Calculated properties

formula  symmetry  case  experimental value  method  remark  result
Ca6RuO8  I4/mmm  neutral hydrogen interstitial defect, 30 atoms per supercell  -  BEEF-vdW  doubtful: the average over energy may be far from the value at the Fermi level itself, and can even change the other way  density of states N(E) averaged over approximately E_F ± 0.4 eV 0.234 states/eV per atom; spin polarization near the Fermi level -82.73 %
WMoVSe6  -  neutral Se vacancy (next to 1 V and 2 W) in a sheet, 27-atom cell  -  HSEsol  doubtful: the k-mesh, or the interpolation on it, may be too coarse  IP 5.82 eV
Ca3Zn9InGa2  Fmm2  -  -  BEEF-vdW  doubtful: it includes the strain energy of another functional's geometry  enthalpy of formation -0.24 eV per atom
Zr4TiNbN6  P3m1  neutral nitrogen vacancy (site 5 of 6), 48 atoms per supercell  -  r2SCAN+rVV10  -  density of states N(E) averaged over approximately E_F ± 0.4 eV 0.364 states/eV per atom
Li2RaGeSe4 (100)  I-42m  7.0 Å thick film  -  MS0  -  IP 5.96 eV
YAgSSe  R-3m  -  -  DFT-HSE06  -  V/N 23.3 Å³/atom
Cu3Al  P63/mmc  -  -  r2SCAN+D3(BJ)-ATM  -  V/N 11.9 Å³/atom
Ta2W3  P4/mmm  -  -  optB88-vdW  doubtful: it includes the strain energy of another functional's geometry  enthalpy of formation -0.10 eV per atom
Sb4AsPTeS3  Cm  -  -  DFT (LDA)  doubtful: it includes the strain energy of another functional's geometry  ΔH_mix relative to Sb4As2TeS3 (Cm) and Sb4P2TeS3 (Cm) 7.073 meV per atom
Sn2PtSe4S2  C2/m  -  -  GW (G₀W₀@r2SCAN)  -  calculated bandgap energy 1.50 eV
Sc8As3PTe3  R-3m  neutral scandium vacancy (5-fold site), 30 atoms per supercell  -  DFT-PBEsol  doubtful: the average over energy may be far from the value at the Fermi level itself, and can even change the other way  density of states N(E) averaged over approximately E_F ± 0.4 eV 0.546 states/eV per atom
Cd2SnS2Se (11-20)  P3m1  7.9 Å thick film  -  DFT-PBEsol  -  IP 4.48 eV
CeAgSi2  Cmcm  (001) surface, 4.1 Å film  -  PET-OMat-S (machine-learned potential)  -  surface energy σ 0.97 J/m²
Al2TeS  P4/mmm  -  -  DFT (LDA)  -  density of states N(E) averaged over approximately E_F ± 0.4 eV 0.349 states/eV per atom; ΔH_mix relative to AlTe (Fm-3m) and AlS (Fm-3m) 108.9 meV per atom
TaCrGe  -  thin film exposing the (10-10) face, film thickness ~12 Å, plane indexed on the ordered lattice, Zr replacing the outermost Ta atoms  -  DFT-HSE06  -  magnetization M 0.49 μB/atom
Mg7AgSi4  Cm  far pair  -  DFT-r2SCAN  doubtful  pair binding energy (negative = bound) 0.051 eV
Al2SnO5  Cmcm  -  -  DFT-HSE06  -  calculated widest band gap in the vicinity of the Fermi level 5.187 eV; calculated occupied-unoccupied gap 5.187 eV
LaVO4 (001)  I41/a  14.8 Å thick film  -  HISS+SOC  -  IP 8.48 eV
CaSbO4  P-1  (110) surface, 11.4 Å film  -  TASK  -  IP 6.30 eV
MoRuAl4  Cmmm  gallium dopant on an aluminum site (next to 9 Al, 2 Mo and 3 Ru), sublattice concentration 1/24  -  DFT-PBEsol  -  density of states N(E) averaged over approximately E_F ± 0.4 eV 0.845 states/eV per atom
InGaB2As4 (010)  P1  9.2 Å thick film  -  DFT-PBEsol  -  surface energy σ 0.58 J/m²
AgZnGaSe3 (010)  Cm  10.0 Å thick film  -  DFT-HSE06  -  electron affinity (EA) 3.88 eV
InAl3P2As2  Amm2  neutral arsenic vacancy (next to 2 Al and 2 In), supercell size: 32 atoms, reference: pure elements  -  PET-OMat-S (machine-learned potential)  -  formation energy E_f 2.18 eV
SnSe (110)  I4/mmm  9.1 Å thick film  SnSe (orthorhombic (GeS-type, Pnma)): ionisation energy 4.92 eV ((100) face, XPS secondary cut-off)  DFT-PBEsol  -  IP 4.37 eV
PtPdTeSe3  Pc  neutral selenium vacancy (site 1 of 3), 24 atoms per supercell  -  r2SCAN-L  -  density of states N(E) averaged over approximately E_F ± 0.4 eV 0.391 states/eV per atom
In8GaSn6  R-3  -  -  DFT-HSE06  doubtful: it includes the strain energy of another functional's geometry  enthalpy of formation 0.10 eV per atom
BaYB12  Fm-3m  lanthanum dopant on a barium site, sublattice concentration 1/4  -  DFT (LDA)  -  density of states N(E) averaged over approximately E_F ± 0.4 eV 0.097 states/eV per atom
MgHf12Al3  P4/mmm  neutral aluminum on the hafnium site (site 2 of 5), supercell size: 32 atoms, reference: pure elements  -  TM  doubtful: it includes the strain energy of another functional's geometry  formation energy E_f -0.28 eV
Ta3TiC4  -  thin film exposing the (11-20) face, approximately 8 Å thick, {110} in cubic notation, with vanadium replacing the outermost tantalum  -  DFT-PBEsol  -  WF 4.24 eV
RuCo2Ni3Al6  Pmm2  manganese dopant on a nickel site (next to 8 Al, 5 Ni and 1 Ru), sublattice concentration 1/6  -  DFT-r2SCAN  -  density of states N(E) averaged over approximately E_F ± 0.4 eV 0.336 states/eV per atom; spin polarization near the Fermi level 7.76 %; total magnetic moment per cell 6.424 μ_B; highest spin magnetic moment among all atomic sites 3.307 μ_B
Ag2CdSiSe2Te2  Fmm2  -  -  DFT-r2SCAN  -  lattice parameter a 8.495 angstrom; cell parameter along the b axis 8.750 angstrom; unit-cell parameter c 12.31 angstrom
LaPtBN  P4/nmm  -  -  DFT (LDA)  -  density of states N(E) averaged over approximately E_F ± 0.2 eV 0.324 states/eV per atom